Simulation summary

Se3 Zr1 [P2_1/m, monoclinic]
functional: HSE06+D3(BJ)
calculated bandgap energy: 1.03 eV
observed: optical gap = 1.1 eV (for indirect transitions, at room temperature, from a Tauc plot of absorption, on a single crystal)

Tl2GeI4 [I4/mmm]
functional: r2SCAN
remark: without LO-TO splitting
highest phonon wavenumber at q = 0 (without LO–TO splitting): 97 cm-1

F6 Li2 Pb1 [R3, rhombohedral]
functional: PBEsol
bulk modulus: 31 GPa

Bi1 In2 Ni1 Pd1 [P3m1, trigonal]
functional: PET-OMat-S (machine-learned potential)
V/N: 21.3 A^3/atom

Sc3 Se2 Te2 [C2/m, monoclinic]
functional: LDA
calculated bandgap energy: 0.00 eV

Co1 Ge2 Pt2 Ti1 [P-6m2, hexagonal]
functional: r2SCAN
calculated bandgap energy: 0.00 eV

Co2 Cu3 Hf3 [P-62m, hexagonal]
functional: SevenNet-0 (machine-learned potential)
remark: doubtful: it relaxed to a cell whose proportions differ from the given one's by over 8%; without LO-TO splitting
highest phonon wavenumber at q = 0 (without LO–TO splitting): 208 cm-1

As4 Ca3 N2 Sr3 [P-62m, hexagonal]
functional: r²SCANh
calculated bandgap energy: 0.87 eV

Bi1 F5 N2 [Immm, orthorhombic]
functional: OFR2
calculated minimum direct band gap: 2.791 eV

Ag1 Cu7 [Fm-3m, cubic]
functional: N12
V/N: 12.4 A^3/atom

Cd1 Pb3 Se4 [P4/mmm, tetragonal], ε_[110] = -3%, uniaxial
functional: HSE06
remark: doubtful
calculated bandgap energy: 0.21 eV

C5H8N4O4 [Cc, monoclinic], pressure: 6 GPa
functional: r²SCAN+D4
electron effective mass: 3.29 m_e

C1 Mo1 [P6_3/mmc, hexagonal]
functional: RPA@r²SCAN
E − E(WC-type): 262.3 meV per atom

Bi1 Ge1 Sc1 Te4, 2D slab, +0.5% equibiaxial in-plane strain
functional: mTASK
remark: doubtful
electron affinity: 4.77 eV

Be1 Se1 Te1 Zn1 [Pmm2, orthorhombic], (010) in-plane biaxial strain of -3%, no out-of-plane cell relaxation
functional: HSE06
calculated bandgap energy: 2.08 eV

Al4 Cu2 Ir1 [Cmmm, orthorhombic]
functional: PBEsol
formation energy per atom: -0.48 eV atom⁻¹